First-principles data

Calculations on AlAs4B2Ga (Imm2) with hybrid DFT (HSE06) yield a computed energy gap of 0.78 eV.
With hybrid DFT (HSE06), we obtain for Br2FeI2Li (C2) (-1.5% biaxial strain in the (001) plane) a computed energy gap of 2.63 eV.
Calculations on NiPtAg4Cu10 (Pm) (-3% uniaxial strain along [001]) with hybrid DFT (HSE06) yield a computed energy gap of 0.00 eV.
With GW (G0W0 from r2SCAN), we obtain for enargite-type copper selenophosphate (+3% uniaxial strain along [100]) (remark: doubtful: the result may owe much to the strain of another method's geometry) a computed energy gap of 0.58 eV. In experiments on unstrained Cu3PSe4 (Pmn21), the band gap is 1.35 eV (optical band gap).
With B3PW91, we obtain for AsIn4P2Sb (P3m1) (remark: doubtful: the run may have ended in a false, metastable or unconverged electronic or spin state) a computed energy gap of 0.61 eV.
With hybrid DFT (HSE06), we obtain for FeNiPd2 (P4/mmm) (-1% biaxial strain in the (001) plane) a computed energy gap of 0.00 eV.
Calculations on AsAu2InSe4 (I-4) with HSE12s yield a computed energy gap of 0.87 eV.
Calculations on tetragonal zinc phosphide (at 5 GPa) with DFT (r2SCAN) yield a computed energy gap of 0.68 eV. Measurements on Zn3P2 (P42/nmc) at ambient pressure find a band gap of 1.5 eV.
With r2SCAN0, we obtain for BaCa5O8Zr (Immm) (on the lattice of BaSr5ZrO8) a computed energy gap of 5.69 eV.
With DFT (r2SCAN), we obtain for SSeZn2 (Cm) a computed energy gap of 2.01 eV.
With DFT (PBEsol), we obtain for SrMg5P4 (P-3m1) a computed energy gap of 1.13 eV.
With HSE03, we obtain for Sr2PtAuGa12 (I4/mmm) (on the lattice of Sr2PtAuAl12) a computed energy gap of 0.00 eV.
With rVV10, we obtain for C3H3N7S3 (P-1) (at 4.5 GPa) a computed energy gap of 0.24 eV.
Calculations on As3KZn4 (P4/mmm) with DFT (r2SCAN) yield a computed energy gap of 0.37 eV.
Calculations on KS3 (C2) with DFT (r2SCAN) yield a computed energy gap of 1.92 eV.
Calculations on Na5NpO6 (C2/m) (+2.25% biaxial strain in the (100) plane) with hybrid DFT (HSE06) yield a computed energy gap of 3.28 eV.
With hybrid DFT (HSE06), we obtain for Hf3O8Ti (I-42m) a computed energy gap of 5.24 eV.
Calculations on β-gallium(II) sulfide (+1.5% uniaxial strain along [11-20]) with rev-vdW-DF2 yield a computed energy gap of 1.30 eV. In experiments on unstrained GaS (P63/mmc), the band gap is 2.5 eV.
Calculations on MoSeTe3W (P-6m2) with TASK yield a computed energy gap of 0.29 eV.
Calculations on Cs2La2Se3Te (P3m1) (+1% biaxial strain in the (11-20) plane) with evGW0@r2SCAN yield a computed energy gap of 2.86 eV.
Calculations on antiperovskite Ca3OSn (+1.5% uniaxial strain along [111]) with DFT-LDA yield a computed energy gap of 0.00 eV.
With hybrid DFT (HSE06), we obtain for CuLaS3Sr (Cmcm) (+0.8% uniaxial strain along [010]) a computed energy gap of 2.34 eV. As measured, unstrained CuLaS3Sr (alloy, Pnma) has a band gap of 1.86 eV (diffuse reflectance).
Calculations on rhombohedral Al4C3 (R-3m) (+2.4% shear strain between [1-100] and [11-20]) with DFT (PBEsol) yield a computed energy gap of 1.05 eV. As measured, unstrained Al4C3 (R-3m) has a band gap of 3.0 eV (approximate value).
Calculations on C6GeSi5Sn2 (R3m) with DFT (r2SCAN) yield a computed energy gap of 0.00 eV.
With DFT (PBEsol), we obtain for L12 Rh3V (+1.6% biaxial strain in the (111) plane) a computed energy gap of 0.00 eV.
With HSE12s, we obtain for CoHf5Mn4 (P4/mmm) (remark: doubtful: it relaxed to a cell whose proportions differ from the given one's by over 8%) a computed energy gap of 0.00 eV.
With DFT (r2SCAN), we obtain for CaGa6Hg (P4/mmm) (at 5 GPa) a computed energy gap of 0.00 eV.
Calculations on CdGeTeO6 (P312) with evGW0@r2SCAN yield a computed energy gap of 4.59 eV.
Calculations on Al2As3In2Sb (Fmm2) with hybrid DFT (HSE06) yield a computed energy gap of 1.17 eV.
With DD-RSH-CAM, we obtain for CdMg3PbSeTe4 (Cm) (on the lattice of Mg3CdHgSeTe4) a computed energy gap of 2.34 eV.
Calculations on CoGeMn (P6_3/mmc) (-2.25% uniaxial strain along [11-20], other dimensions held) with HISS yield a computed energy gap of 0.00 eV.
With PBEsol+DMFT, we obtain for CoPd (Pmma) (+1.5% biaxial strain in the (001) plane) a computed energy gap of 0.00 eV. When unstrained Pd0.5Co0.5 (alloy) is measured, the band gap is 0 eV (metallic, no gap).